Computed values

Fe7Ni2 (P-3m1, no. 164) | DFT-PBEsol | mean atomic volume 11.1 Å3/atom
NaNbTe2 (P-6m2, no. 187) | LAK | mean atomic volume 26.7 Å3/atom
CuCoS2 (P6_3/mmc, no. 194) | DFT-PBEsol | mean atomic volume 15.5 Å3/atom
CrV2MoN4 (P3m1), P3m1 order with 9% unlike pairs | DFT-r2SCAN | mean atomic volume 8.8 Å3/atom
CdAl4Sb4S (R3m) | DFT-r2SCAN | mean atomic volume 28.8 Å3/atom
HgI (I4/mmm, no. 139), -1% biaxial strain in the (001) plane | rev-vdW-DF2 | mean atomic volume 34.9 Å3/atom [measured: unstrained HgI (I4/mmm): volume = 35.39 Å³/atom (diffraction)]
RuNi7Si8 (Cm, no. 8) | PET-OMat-S (machine-learned potential) | mean atomic volume 12.4 Å3/atom
high-temperature hexagonal BaAl2O4, +1.2% uniaxial strain along [0001] | rigid-ion Morse (force field) | mean atomic volume 14.9 Å3/atom [measured: unstrained BaAl2O4 (P6322): volume = 14.82 Å³/atom (diffraction)]
ScNi2 (Fd-3m) | DFT-r2SCAN | mean atomic volume 13.4 Å3/atom [measured: volume = 13.72 Å³/atom (diffraction)]
LaNiRhSn2 (P4/nmm, no. 129), -1.5% biaxial strain in the (001) plane | DFT-r2SCAN | mean atomic volume 20.6 Å3/atom
L12 Ni3Al, +2% biaxial strain in the (001) plane | DFT-r2SCAN | mean atomic volume 11.1 Å3/atom
Na4MgSi2Se6 (C2, no. 5) | DFT-r2SCAN | mean atomic volume 23.4 Å3/atom
Hf2PtS4Te2 (P3m1, no. 156) | vdW-DF3-opt1 | mean atomic volume 23.1 Å3/atom
BaRh3Zn2 (P6/mmm, no. 191) | r2SCAN+SOC | mean atomic volume 18.1 Å3/atom
MgZnPb4Sn2Se4S4 (Pm, no. 6), at 2 GPa | DFT-PBEsol | mean atomic volume 23.5 Å3/atom
Ag2HgSiSTe3 (Cm, no. 8) | PBE0-1/3 | mean atomic volume 29.5 Å3/atom
Ga5Al2P4Sb3 (R3m), -2.4% biaxial strain in the (10-10) plane | DFT-PBEsol | mean atomic volume 23.0 Å3/atom
Ge (Ia-3, no. 206) | DFT (LDA) | mean atomic volume 20.3 Å3/atom [measured: Ge (Fd-3m): volume = 22.64 Å³/atom (298 K, diffraction)]
AuGeSb (F-43m), +2% uniaxial strain along [110] | MACE-MPA-0 (machine-learned potential) | mean atomic volume 24.0 Å3/atom
C11b NbSi2 | PET-OMat-S (machine-learned potential) | mean atomic volume 14.9 Å3/atom [measured: NbSi2 (P6222): volume = 14.60 Å³/atom (diffraction)]
HgBe4S3Se2 (Imm2) | DFT-PBEsol | mean atomic volume 17.2 Å3/atom
MgSc2Pb2 (P4/mbm, no. 127) | optPBE-vdW | mean atomic volume 25.0 Å3/atom
Hf2BAs (Cmcm, no. 63) | PET-OMAD-S (machine-learned potential) | mean atomic volume 15.7 Å3/atom
VMo5Sn2 (P-4m2) | TM | mean atomic volume 16.2 Å3/atom
UCoAl4 (P-62m), +1% uniaxial strain along [0001] | DFT-PBEsol | mean atomic volume 16.0 Å3/atom [measured: unstrained UCoAl4 (P-62m): volume = 16.61 Å³/atom (293 K, diffraction)]
C4Cl3CoO4Si (R3, no. 146) | r2SCAN+D3(BJ) | mean atomic volume 18.8 Å3/atom
UGe3 (Pm-3m) | HISS | mean atomic volume 17.8 Å3/atom [measured: volume = 18.60 Å³/atom (diffraction)]
ZrRhGa (P6_3/mmc, no. 194) | DFT-HSE06 | mean atomic volume 16.3 Å3/atom
Mo2N (P42/mnm) | r2SCAN-L | mean atomic volume 12.5 Å3/atom [measured: Mo2N (I41/amd): volume = 11.76 Å³/atom (diffraction)]
Cs3NaTe4 (Immm), +0.8% uniaxial strain along [001] | PET-OMAD-S (machine-learned potential) | mean atomic volume 46.5 Å3/atom
Zr2NbMoS8 (Imm2) | r2SCAN+D3(BJ)-ATM | mean atomic volume 20.8 Å3/atom
CH3SiNO (Pnma, no. 62), at 4 GPa | r2SCAN+D3(BJ) | mean atomic volume 9.9 Å3/atom